Calculated properties

Within DFT-PBE, cubic YScFe4 (No. 216) is found to have an average DOS within approximately ±0.2 eV of the Fermi level of 0.863 states/eV per atom, a spin polarization near the Fermi level of 9.29 % and a max. atomic spin moment m_s of 1.819 μ_B.
trigonal CdHgSSe (No. 156) (-2% biaxial strain in the (0001) plane) was studied in optB88-vdW, where its lowest zone-center optical phonon frequency (negative if imaginary) equals 21.60 cm⁻¹.
Within DFT-PBEsol, trigonal GaAl2BN4 (No. 156) (at 6 GPa) is found to have a volume of 9 Å^3/atom.
orthorhombic ordered Mg0.2Zn0.8O (No. 44) (+2.4% uniaxial strain along [010]) was studied in DFT-PBEsol, where its volume equals 12 Å^3/atom.
Within revPBE, tetragonal VMoO5 (vanadyl molybdate) (No. 107) is found to have an average DOS within approximately ±0.2 eV of the Fermi level of 0.294 states/eV per atom.
tetragonal TiTaCo6 (No. 123) (+1% uniaxial strain along [100]) was studied in EAM (force field), where its volume equals 13 Å^3/atom.
Within HSE06@PBE, TaO2F (P42/mmc) is found to have a calculated band gap E_g of 3.9 eV. In the lab, TaO2F (perovskite-type with empty A site, Pm-3m) shows a band gap of 4.1 eV (powder, diffuse reflectance).
Within optB88-vdW, cubic NiSi2 (nickel disilicide) (No. 225) is found to have a volume of 14 Å^3/atom. Experimentally, it has a volume of 13.17 Å³/atom (diffraction).
orthorhombic ordered Zr0.25Ti0.75Si (No. 25) was studied in DFT-PBE, where its longest center-to-vertex distance in the Si coordination polyhedron equals 3.234 angstrom.
Within DFT-PBEsol, WSn3O8 (Pmmm) (+0.5% biaxial strain in the (100) plane) (remark: doubtful) is found to have an average DOS within approximately ±0.4 eV of the Fermi level of 0.310 states/eV per atom.
Within rev-vdW-DF2, 1T-titanium ditelluride is found to have a volume of 26 Å^3/atom. Experiment gives TiTe2 (P-3m1) a volume of 26.76 Å³/atom (diffraction).
A two-dimensional structure of Sn2Ge2Se5S3 (+1.2% biaxial strain in its plane) was studied in DFT-PBEsol (remark: doubtful), where its EA equals 5.7 eV.
trigonal Se (P3221) (-2.25% uniaxial strain along [11-20]) was studied in rVV10, where its lowest zone-center optical phonon frequency (negative if imaginary) equals 115.9 cm⁻¹.
orthorhombic VSi (No. 62) was studied in DFT-PBEsol, where its average DOS within approximately ±0.4 eV of the Fermi level equals 0.908 states/eV per atom.
Within DFT-PBE, SnPtSe4 (P-3m1) is found to have an average DOS within approximately ±0.2 eV of the Fermi level of 0.091 states/eV per atom.
trigonal TiSiC2 (No. 156) (+1.6% biaxial strain in the (0001) plane) was studied in PET-OMAD-S (machine-learned potential), where its volume equals 12 Å^3/atom.
CaCO3 (Pnma) (+0.8% biaxial strain in the (001) plane) was studied in r²SCAN+D3(BJ), where its calculated band gap E_g equals 5.5 eV.
trigonal YbCrMnBi2 (No. 156) (+3% biaxial strain in the (0001) plane) was studied in DFT-PBE (remark: 4f moments left out), where its average DOS within approximately ±0.2 eV of the Fermi level equals 0.522 states/eV per atom, its spin polarization near the Fermi level equals -50.36 %, its max. atomic spin moment m_s equals 3.957 μ_B, its strain energy per atom equals 7.672 meV atom⁻¹ and its average in-plane stress (tensile positive) equals 1.539 GPa.
Within rigid-ion Morse (force field), alpha-PbO2-type tin dioxide (-2% biaxial strain in the (010) plane) is found to have a volume of 12 Å^3/atom. When unstrained SnO2 (P42/mnm) is measured, the volume is 11.91 Å³/atom (diffraction).
Within DFT-PBEsol, ZrTaSi4 (F222) (+1% uniaxial strain along [001]) is found to have a unit cell dimension a of 4.913 angstrom, a b-axis lattice constant of 8.419 angstrom, a c lattice constant of 8.858 angstrom, a crystal density of 6.971 g/cm3, an average nearest-neighbor distance ⟨d_NN⟩ of 2.607 angstrom and a min. Zr–1NN distance of 2.652 angstrom.
cubic GaN (gallium nitride) (No. 225) (on the lattice of AlN) was studied in DFT-r2SCAN (remark: without LO-TO splitting), where its highest optical phonon frequency at Γ equals 444 cm⁻¹. Measurements on unstrained GaN (F-43m) find a highest zone-centre phonon of 552 cm⁻¹.
trigonal Sn3SiS2Se6 (No. 164) was studied in DFT-HSE06, where its calculated band gap E_g equals 1.0 eV.
Within HSE06@PBE, tetragonal Ba2CaWO6 (barium calcium tungstate) (No. 87) is found to have a calculated smallest valence-to-conduction band gap at the same k-point of 4.661 eV. When Ba2CaWO6 (I4/m) is measured, the band gap is 3.6 eV (powder, diffuse reflectance).
BeCd3O4 (P3m1) was studied in DFT (LDA) (remark: doubtful: the gap is so narrow that the bands may be crossed or inverted), where its calculated band gap E_g equals 0.1 eV.
orthorhombic Al3PAsSb (No. 44) was studied in DFT-PBE, where its lowest zone-center optical phonon frequency (negative if imaginary) equals 72.87 cm⁻¹.
Within DFT-PBEsol, rhombohedral ordered Ba0.75Sr0.25Si2 (No. 155) (-1.6% biaxial strain in the (11-20) plane) is found to have a c lattice constant of 11.33 angstrom, a crystal density of 4.241 g/cm3, an average nearest-neighbor distance ⟨d_NN⟩ of 2.678 angstrom, a min. Sr–1NN distance of 3.243 angstrom, a longest center-to-vertex distance in the Sr coordination polyhedron of 3.320 angstrom and a relative change in the (11-20) interplanar spacing of 0.980 %.
Tl3Br2I (P-6m2) (+0.5% uniaxial strain along [0001]) was studied in DFT-PBEsol, where its volume equals 37 Å^3/atom.
Zr2MnNi3 (P63/mmc) was studied in DFT-PBE, where its net magnetization equals 0.0 μB per atom.
rutile germanium dioxide (-4.5% uniaxial strain along [001]) was studied in GW (G0W0 from PBE), where its calculated band gap E_g equals 4.0 eV. Measurements on unstrained GeO2 (rutile, P42/mnm) find a band gap of 4.68 eV (10 K, optical absorption).
Within DFT-PBEsol, rhombohedral InGaAl2O6 (No. 146) (at 7.5 GPa) is found to have a lowest zone-center optical phonon frequency (negative if imaginary) of 164.9 cm⁻¹, a mean clamped-ion dielectric constant of 3.877, a long-wavelength index of refraction (isotropic average) of 1.969 and a birefringence (n_e − n_o) of -0.011.
Within DFT-HSE06, orthorhombic Co3Al2GeO8 (No. 44) is found to have a max. atomic spin moment m_s of 2.507 μ_B.
B2NP (P3m1) was studied in GFN1-xTB (tight binding), where its lowest zone-center optical phonon frequency (negative if imaginary) equals -140.2 cm⁻¹.